DFT results

Crystal & Symmetry & Case & Functional & Remark & Result & lab value \\
\hline
Au$_2$SnSb & Fd$\bar{3}$m, No. 227 & - & PET-OMAD-S (machine-learned potential) & - & bulk modulus 90 GPa & - \\
Ca$_2$PbCl$_6$ & P$\bar{3}$1m, No. 162 & - & DD-r2SCANH & - & theoretical band gap 6.44 eV & - \\
BeZn3Te3S & R3m & - & PET-OMAD-S (machine-learned potential) & - & volume per atom 24.1 Å³/atom & - \\
Ta$_7$Rh$_6$ & R$\bar{3}$m, No. 166 & - & r2SCAN & - & unit cell dimension a 5.211 Å; c-axis length 26.68 Å; ρ 14.96 g/cm³; average nearest-neighbor distance ⟨d$_{NN}$⟩ 2.639 Å & - \\
Hf$_2$TiO$_5$ & Cmc2$_1$, No. 36 & - & PBEsol+U & - & total magnetic moment per atom 0.25 μ_B/atom & - \\
TaC & Cmcm, No. 63 & with the lattice vectors of TaB & AM05 & - & density of states within about 0.2 eV of the Fermi energy 0.493 states/eV per atom; ⟨v$_F$⟩ 6.319 10⁵ m/s & - \\
ferroelectric orthorhombic HfO$_2$ & - & -0.75% axial strain in the [001] direction & r2SCAN & - & harmonic mean of the directional hole effective masses 1.949 m₀; E$_{strained}$ − E$_{unstrained}$ 0.693 meV per atom; uniaxial stress σ (positive in tension) -2.659 GPa & - \\
ZrTi$_2$SnS$_8$ & C2/m, No. 12 & - & PET-MAD-S 1.6 (machine-learned potential) & without LO-TO splitting & highest Γ-point phonon frequency 367 cm-1 & - \\
SrMnIrAs$_2$ & F222, No. 22 & +0.8% axial strain in the [001] direction & PBEsol & - & volume per atom 19.3 Å³/atom & - \\
GeGaBiSe & P3m1, No. 156 & - & HSE06+D3(BJ) & - & volume per atom 26.7 Å³/atom & - \\
BaAg$_2$As$_2$ & I4/mmm, No. 139 & - & LDA & - & volume per atom 22.0 Å³/atom & volume = 23.02 Å³/atom (295 K, diffraction) \\
Sr$_5$CaO$_6$ & C2/m, No. 12 & - & rigid-ion Morse (force field) & - & bulk modulus 81 GPa & - \\